formula  symmetry  system  theory  remark  result  expt.
B1 magnesium telluride  -  -  DFT-PBEsol  -  modulus of rigidity (Hill average) 33.21 GPa; E<sub>Hill</sub> 81.63 GPa; elastic constant C<sub>11</sub> 100.5 GPa; elastic constant C<sub>12</sub> 25.09 GPa; elastic constant C<sub>44</sub> 30.51 GPa  -
MgCd<sub>2</sub>ZnO<sub>4</sub>  Pm  +0.8% biaxial strain in the (100) plane  PBE+D4  -  direction-averaged hole mass m<sub>h</sub> (harmonic mean) 0.386 m₀  -
W<sub>3</sub>MoS<sub>8</sub>  P-6m2  -  DFT-PBEsol  -  direction-averaged hole mass m<sub>h</sub> (harmonic mean) 0.740 m₀  -
w-boron nitride  -  +3% biaxial strain in the (0001) plane  DFT-PBEsol  -  strain-induced change in total energy 33.04 meV atom⁻¹; ⟨σ<sub>∥</sub>⟩ (tension positive) 28.27 GPa  -
selenium (Se)  Pmma  -  PET-OMAD-S (machine-learned potential)  -  modulus of rigidity (Hill average) 12.53 GPa; E<sub>Hill</sub> 34.97 GPa; Poisson's ratio (Voigt–Reuss–Hill average) 0.396; polycrystalline longitudinal sound velocity 3.474 km/s; polycrystalline transverse sound velocity 1.445 km/s; Debye temperature derived from elastic moduli 174.1 K  Se (P3121): shear modulus = 9 GPa; Se (amorphous): Young's modulus = 10 GPa, Poisson's ratio = 0.33, longitudinal speed of sound = 1.84 km/s (290 K), transverse speed of sound = 0.96 km/s (290 K); Se (hexagonal, P3121): Debye temperature = 145 K (300 K)
IrCoNi<sub>2</sub>Si<sub>4</sub>  Pm  -  MACE-MPA-0 (machine-learned potential)  -  lowest zone-center optical phonon frequency (negative if imaginary) 107.3 cm-1  -
NbSSe  R3m  -  optB88-vdW  -  cell volume per atom 21.4 A^3/atom  -
MoSiC<sub>2</sub>  Ima2  -  PET-OMAD-S (machine-learned potential)  -  formation energy per atom 0.32 eV/atom  -
double perovskite Ba<sub>2</sub>ScSbO<sub>6</sub>  -  -  DFT (r2SCAN)  -  formation energy per atom -2.96 eV/atom  -
rhombohedral antimony  -  +2% uniaxial strain along [11-20]  DFT (r2SCAN)  -  lowest zone-center optical phonon frequency (negative if imaginary) 98.00 cm-1  -
Cu<sub>2</sub>BiGaO<sub>4</sub>  P-3m1  -  DFT-PBEsol  -  elastic constant C<sub>13</sub> 115.4 GPa; elastic constant C<sub>33</sub> 361.5 GPa; elastic constant C<sub>44</sub> 17.61 GPa; Poisson's ratio (Voigt–Reuss–Hill average) 0.395; polycrystalline longitudinal sound velocity 4.576 km/s; polycrystalline transverse sound velocity 1.905 km/s  -
ZnSnCTe  I2<sub>1</sub>2<sub>1</sub>2<sub>1</sub>  +1% biaxial strain in the (001) plane  DFT-PBE  -  d<sub>max</sub> from Sn to its first coordination shell 2.239 Å; out-of-plane strain ε<sub>⊥</sub> for the (001) orientation -0.860 %  -
W<sub>2</sub>PtSi<sub>5</sub>  P4/mmm  -  DFT-PBEsol  -  density of states N(E) averaged over approximately E<sub>F</sub> ± 0.2 eV 0.705 states/eV per atom  -
Ti<sub>3</sub>VO<sub>8</sub>  P-4m2  at 7.5 GPa  DFT-PBE  -  a 3.760 Å; c 9.320 Å; volumetric mass density 4.064 g/cm³; average nearest-neighbour interatomic distance 1.914 Å; minimum distance from V to its nearest neighbors 1.903 Å; d<sub>max</sub> from V to its first coordination shell 1.927 Å  -
WMoSTe<sub>3</sub>  P3m1  -1.2% uniaxial strain along [1-100]  rVV10  -  mean ε<sub>trans</sub> 0.198 %  -
PbGe<sub>9</sub>  Imm2  -  DFT (LDA)  -  calculated band gap E<sub>g</sub> 0.00 eV  -
WMoS<sub>4</sub>  P-6m2  -1% biaxial strain in the (0001) plane  GW (G0W0@LDA)  -  calculated band gap E<sub>g</sub> 1.30 eV  unstrained WMoS4 (alloy, P63/mmc): band gap = 1.4 eV (photoluminescence at ambient conditions)
cobalt(II) oxide (CoO)  R-3m  on the lattice of MnO  DFT-PBE  -  largest single-site spin moment (m<sub>max</sub>) 2.480 Bohr magnetons  unstrained CoO (rock salt, Fm-3m): ordered moment = 3.8 μB (for Co)
cuprite (cuprous oxide)  -  -2% uniaxial strain along [110]  DFT-PBEsol  -  direction-averaged hole mass m<sub>h</sub> (harmonic mean) 0.341 m₀; strain-induced change in total energy 0.182 meV atom⁻¹; tension-positive uniaxial stress -0.166 GPa  unstrained Cu2O (cuprite, Pn-3m): hole mass = 0.58 m_e
Mo2S3Se  -  sheet, +2% biaxial strain in its plane  vdW-DF-cx  -  direction-averaged hole mass m<sub>h</sub> (harmonic mean) 2.708 m₀; strain-induced change in total energy 11.06 meV atom⁻¹; avg. in-plane σ<sub>2D</sub> (tension > 0) 3.066 N/m  -
SnGe<sub>3</sub>  P-3m1  +3% biaxial strain in the (0001) plane  hybrid DFT (HSE06)  doubtful: the step to a band edge, which was taken from another method's bands, may not hold here  calculated band gap E<sub>g</sub> 0.00 eV  -
CrCl3  -  sheet  HSEsol  -  largest single-site spin moment (m<sub>max</sub>) 2.976 Bohr magnetons  -
AlBN<sub>2</sub>  P3m1  at 16 GPa  PBEsol+D3(BJ)  -  average electron effective mass 0.46 m₀  -
Pb<sub>2</sub>MgSe<sub>2</sub>Te  P-3m1  -  vdW-DF-C09  -  lowest zone-center optical phonon frequency (negative if imaginary) 53.37 cm-1  -
BaSrF<sub>2</sub>Cl<sub>2</sub>  Imma  +0.5% uniaxial strain along [010]  PET-MAD-S 1.6 (machine-learned potential)  -  cell volume per atom 21.8 A^3/atom  -
BiAsSe<sub>2</sub>  P3m1  -  PBE+D3  doubtful: it includes the strain energy of another functional's geometry  formation energy per atom -0.19 eV/atom  -
Pt2PdNiSi4  Pm  -  DFT (LDA)  doubtful: it includes the strain energy of another functional's geometry  formation energy per atom -0.64 eV/atom  -
Mn2SeTe  P-4m2  -  PET-OMat-S (machine-learned potential)  not the ground state; without LO-TO splitting  top zone-centre optical mode 192 cm-1  -
Bi5AsSe3Te3  P3m1  +3% biaxial strain in the (0001) plane, other dimensions held  PBE+D3(BJ)  -  strain-induced change in total energy 16.07 meV atom⁻¹; ⟨σ<sub>∥</sub>⟩ (tension positive) 2.829 GPa  -
VHfSi<sub>2</sub>  Pmmm  -  DFT-PBE  -  formation energy per atom -0.32 eV/atom  -
Al<sub>2</sub>PSb  Ima2  -  DFT-PBE  -  cell volume per atom 25.2 A^3/atom  -
SnGe<sub>2</sub>SiO<sub>8</sub>  Pmm2  -  DFT-PBEsol  -  energy relative to the Imm2 ordering 1.584 meV atom⁻¹  -